Formula; Symmetry; System; Method; Remark; Result; lab value
TaSe2; R-3m; -; vdW-DF2; -; "near-Fermi-level density of states (DOS, window half-width ≈ 0.2 eV) 0.731 states/eV per atom; average Fermi velocity 3.725 10⁵ m/s"; -
SbS2; C2/m; (001) biaxial strain, ε = +1.5%; GW (G0W0@r²SCAN); -; theoretical energy band gap 1.55 eV; -
Hf8Si; I4/mmm; -; r²SCAN+SOC; -; near-Fermi-level density of states (DOS, window half-width ≈ 0.2 eV) 0.897 states/eV per atom; -
RbCoF3; P4/mmm; in the KCoF3 lattice; optB86b-vdW; -; "near-Fermi-level density of states (DOS, window half-width ≈ 0.4 eV) 0.704 states/eV per atom; largest local spin magnetic moment μ_spin 2.637 μ_B"; unstrained RbCoF3 (phase not stated): ordered moment 3 μB (for Co, 4.2 K)
PdSBr; C2/m; (001) biaxial strain, ε = +1.5%; GW (G0W0@PBE); -; theoretical minimum direct band gap 1.773 eV; -
Hf2GaN; R3m; -; DFT (r2SCAN); -; "D_calc 11.93 g/cm3; mean NN distance 2.389 Å; lattice constant a 3.185 Å; c-axis length 20.95 Å; average Ga-site bond length (12 nearest neighbors) 3.035 Å"; -
Ba3Te2O9; R-3m; -; PET-OMat-S (machine-learned potential); -; "C44 38.17 GPa; VRH Poisson's ratio 0.257; speed of sound (longitudinal, polycrystalline) 4.752 km s⁻¹; v_t (polycrystal) 2.719 km s⁻¹; θ_D from elastic constants 362.9 K"; -
Hf2SnSSe5; P3m1; -1% biaxial strain in the (0001) plane; HSE06+D3; -; theoretical energy band gap 1.00 eV; -
Mo3RuIrPt; Amm2; +2.4% uniaxial strain along [001], other dimensions held; DFT (r2SCAN); -; "mean NN distance 2.743 Å; shortest Pt–neighbor distance in the first coordination shell 2.760 Å; longest Pt bond length in the first coordination shell 2.907 Å"; -
YCr2Si2; I4/mmm; (001) biaxial strain, ε = +1%; DFT (PBEsol); -; total magnetic moment per atom 0.00 Bohr magnetons per atom; -
Ru2O3; Cmcm; -; DFT (PBEsol); -; near-Fermi-level density of states (DOS, window half-width ≈ 0.2 eV) 0.699 states/eV per atom; -
Sc4ZrS; C2/c; P = 2 GPa; SCAN; -; near-Fermi-level density of states (DOS, window half-width ≈ 0.4 eV) 0.943 states/eV per atom; -
Sr3Ge2O7; I4/mmm; uniaxially strained by +3% along [110], zero transverse strain; DFT (r2SCAN); -; electron band mass 0.35 mₑ; -
CaAgAs; P-62m; -; SevenNet-l3i5 (machine-learned potential); -; V/N 21.9 Å³/atom; volume 21.32 Å³/atom (diffraction)
CH4N2Te; P21212; at 0.5 GPa; HSE06+D3; -; V/N 13.4 Å³/atom; -
HgMn6S7; I-4m2; -; DFT (r2SCAN); -; theoretical energy band gap 0.72 eV; -
Sc2S3; Fddd; (001) biaxial strain, ε = +2.4%; hybrid DFT (HSE06); doubtful; electron band mass 0.49 mₑ; -
Nb4Mo3Ru2; P-3m1; -; DFT (PBEsol); -; near-Fermi-level density of states (DOS, window half-width ≈ 0.2 eV) 0.646 states/eV per atom; -
C6N4; P21/c; (010) biaxial strain, ε = -0.8%; PBEsol+D3(BJ); doubtful; m_h* (harmonic average over directions) 2.088 mₑ; -
Nb3Co2Mo2; R-3m; -; hybrid DFT (HSE06); -; "near-Fermi-level density of states (DOS, window half-width ≈ 0.2 eV) 0.654 states/eV per atom; spin polarisation in the vicinity of the Fermi level -8.76 %; largest local spin magnetic moment μ_spin 2.110 μ_B"; -
ScPS2; C2/c; -; DFT (LDA); -; near-Fermi-level density of states (DOS, window half-width ≈ 0.2 eV) 0.402 states/eV per atom; -
Mn3Fe4Co; P2/m; -; MACE-MPA-0 (machine-learned potential); -; wavenumber of the lowest-lying optical phonon at the Brillouin zone centre (negative if imaginary) 86.21 cm⁻¹; -
Ru2CoPt4Al; P4/mmm; in the Ru2CoPt4Cu lattice; PBEsol+DMFT; -; "largest screened d-shell local moment in the paramagnetic phase 1.212 μ_B; maximum equal-time d-shell moment 1.780 μ_B; m*/m_band 1.868"; -
Np2Pd2In; P4/mbm; -; DFT (PBEsol); not the ground state; "C13 101.7 GPa; C33 123.7 GPa; C44 40.19 GPa; largest local spin magnetic moment μ_spin 3.418 μ_B; VRH Poisson's ratio 0.387; speed of sound (longitudinal, polycrystalline) 3.346 km s⁻¹"; -
TiCo7; P-6m2; -; MS-B86bl; doubtful; formation energy from the elements -0.06 eV per atom; -
InGa4N5; Cm; -; hybrid DFT (HSE06); -; theoretical energy band gap 2.26 eV; InGa4N5 (alloy, P63mc): band gap 2.58 eV (film, 51 nm, band-edge photoluminescence peak)
W2Mo8AlNi; P-1; -; hybrid DFT (HSE06); -; formation energy from the elements 0.08 eV per atom; -
C2H4P4; Cc; -; rVV10; -; theoretical minimum direct band gap 1.356 eV; -
Hf3TiFe8; R3m; (10-10) biaxial strain, ε = +1.5%; PBEsol+DMFT; -; "largest screened d-shell local moment in the paramagnetic phase 0.836 μ_B; maximum equal-time d-shell moment 1.968 μ_B; m*/m_band 1.940"; -
BeHg2ZnTe4; R3m; -; PET-MAD-S 1.6 (machine-learned potential); -; formation energy from the elements -0.31 eV per atom; -
face-centered cubic Rn; -; face-centered cubic starting structure; rVV10; -; "Voigt–Reuss–Hill shear modulus 3.27 GPa; E_Hill 8.45 GPa; C11 9.13 GPa; C12 5.53 GPa; C44 4.89 GPa"; -
Ba2PtNiS6; Fm-3m; P = 3 GPa; PET-MAD-S 1.6 (machine-learned potential); -; V/N 20.6 Å³/atom; -